Simulation summary

DFT-PBEsol gives CrNiSe2 (space group P-31m) (remark: not the ground state) a single-crystal elastic constant C13 of 80.60 GPa, a single-crystal elastic constant C33 of 137.2 GPa, a single-crystal elastic constant C44 of 32.10 GPa, a largest local spin magnetic moment μ_spin of 2.920 Bohr magnetons, a polycrystalline Poisson's ratio ν (Hill average) of 0.369 and a polycrystalline P-wave velocity of 4.393 km s⁻¹.
DFT-PBEsol predicts that Cs₂GeF₂Cl₄ (space group I4/mmm) (+3% biaxial strain in the (001) plane, other dimensions held) has a calculated min. direct gap of 3.188 eV.
HISS gives Cu₅Ge (space group C2/m) a DOS within ~0.2 eV of E_F of 0.197 states/eV per atom.
MACE-MPA-0 (machine-learned potential) predicts that CuK₄RbO₂Se (space group P4/mmm) has a modulus of rigidity (Hill average) of 10.14 GPa, an E_VRH of 26.41 GPa, a single-crystal elastic constant C11 of 39.04 GPa, a single-crystal elastic constant C12 of 7.38 GPa, a single-crystal elastic constant C13 of 13.40 GPa and a single-crystal elastic constant C33 of 60.07 GPa.
WC predicts that InIr₂Y₂ (space group Immm) has a DOS within ~0.2 eV of E_F of 0.686 states/eV per atom.
DFT-PBEsol gives Ga₃Mg (space group P4/mmm) a bulk modulus of 58 GPa.
DFT-r2SCAN predicts that Mg2Cu3S4Te (space group R3m) (+1.5% uniaxial strain along [0001]) (remark: without LO-TO splitting) has a highest phonon wavenumber at q = 0 (without LO–TO splitting) of 403 cm⁻¹.
r2SCAN+rVV10 predicts that TiSnO₃ (space group P2₁/m) (+2.4% biaxial strain in the (010) plane, other dimensions held) has a mean distance to the closest neighbouring atom of 1.889 Å, a smallest first-neighbour distance of tin of 2.101 Å and a distance from Sn to its farthest first-shell neighbor of 2.239 Å.
r2SCAN+D3(BJ) predicts that LiBSe₂ (space group I4̄2d) (at 1.5 GPa) has a V/N of 17.0 Å³ per atom.
DFT-PBEsol gives ZnSe (space group P3m1) (+3% biaxial strain in the (0001) plane, other dimensions held) (remark: without LO-TO splitting) a highest phonon wavenumber at q = 0 (without LO–TO splitting) of 230 cm⁻¹. Experimentally, unstrained ZnSe (zinc blende, F-43m) has a highest zone-centre phonon of 205 cm⁻¹ (powder, 300 K, Raman scattering).
DFT-PBEsol gives FeV₃ (space group Pm3̄n) (-2.25% biaxial strain in the (001) plane, other dimensions held) a lowest zone-center optical phonon frequency (negative if imaginary) of 185.6 cm⁻¹.
DFT-PBEsol gives BeKAs (space group P6̄m2) a Θ_D (elastic) of 375.0 K.
DFT-PBEsol predicts that ZnAsTe (space group Pmn2₁) has a ΔH_f of 0.00 eV atom⁻¹.
PBEsol+D3(BJ) predicts that CdMgS₂ (space group P4̄m2) (-2.4% biaxial strain in the (001) plane) has a V/N of 23.0 Å³ per atom.
DFT (LDA) gives ditungsten nitride (space group P6₃/mmc) (+4.5% biaxial strain in the (10-10) plane, other dimensions held) a DOS within ~0.2 eV of E_F of 0.619 states/eV per atom, an elastic strain energy of 120.7 meV per atom and an avg. in-plane stress (+ = tension) of 32.98 GPa.
r2SCAN+D3(BJ) gives Zr₃S₂Se₄ (space group P3̄m1) (+2% biaxial strain in the (0001) plane, other dimensions held) an elastic strain energy of 8.982 meV per atom and an avg. in-plane stress (+ = tension) of 2.809 GPa.
DSH predicts that Al₄GeO₈ (space group C2/m) has a calculated band gap of 8.01 eV.
DFT-PBEsol gives germanium disulfide (space group Ibam) a frequency of the highest optical mode at Γ in the computed cell of 444.9 cm⁻¹.
DFT-HSE06 gives Al₃Ag₂Ta (space group P4mm) (remark: doubtful: it includes the strain energy of another functional's geometry) a ΔH_f of -0.01 eV atom⁻¹.
MACE-MPA-0+D3(BJ) (machine-learned potential) gives Zn₃MgTe₄ (space group P4̄3m) (-1.5% biaxial strain in the (110) plane) an elastic strain energy of 3.282 meV per atom and an avg. in-plane stress (+ = tension) of -1.166 GPa.
revTPSS gives Zr₂CO (space group R3m) (on the lattice of Ti2CO) a DOS within ~0.2 eV of E_F of 0.150 states/eV per atom and a mean carrier speed at the Fermi energy of 5.522 10⁵ m/s.
GAM gives LaNiON (space group Pmmm) a DOS within ~0.4 eV of E_F of 0.642 states/eV per atom.
r2SCAN+rVV10 gives Ni₂TiZrGe₄ (space group P4mm) (at 20 GPa) a V/N of 13.5 Å³ per atom.
MACE-MPA-0 (machine-learned potential) gives BaSr3Hf4O12 (space group P4/mmm) (remark: without LO-TO splitting) a highest phonon wavenumber at q = 0 (without LO–TO splitting) of 794 cm⁻¹.